Calculated properties

compound & symmetry & system & method & calculated bandgap [eV] & expt. \\
\hline
ZnGa2O4 & Imma & - & HSEsol & 3.25 & - \\
YSeCl & Pmmn & - & DD-PBE0 & 3.78 & - \\
NiB4 & R-3m & +1% biaxial strain in the (0001) plane & HSE06 & 0.00 & - \\
K2Mg2Si2O7 & P-31m & at a pressure of 1.5 GPa & HSE06 & 7.13 & - \\
Cd2SSe & R3m & +1.5% biaxial strain in the (0001) plane & HSEsol & 1.49 & - \\
In5GaAsPSb4 & Cm & uniaxial strain ∥ [100]: +1% & r2SCAN+rVV10 & 0.00 & - \\
L12 TiRh3 & - & uniaxial strain ∥ [111]: -3% & BLYP & 0.00 & unstrained TiRh3 (Pm-3m): band gap 0 eV (a metal, no gap) \\
Ag3AlGa2O6 & C2/m & - & GW (G₀W₀@PBEsol) & 2.11 & - \\
BaNb2O6 & C2/m & - & evGW0@PBEsol & 5.88 & BaNb2O6 (C2221): band gap 3.77 eV (powder, diffuse reflectance) \\
NaCuC2 & P4/mmm & (110) biaxial strain, ε = +2% & vdW-DF-cx & 1.10 & - \\
H2InCl5 & P1 & - & evGW0@r2SCAN & 6.94 & - \\
Ca3SnF2 & Cmcm & - & HSE06 & 1.45 & - \\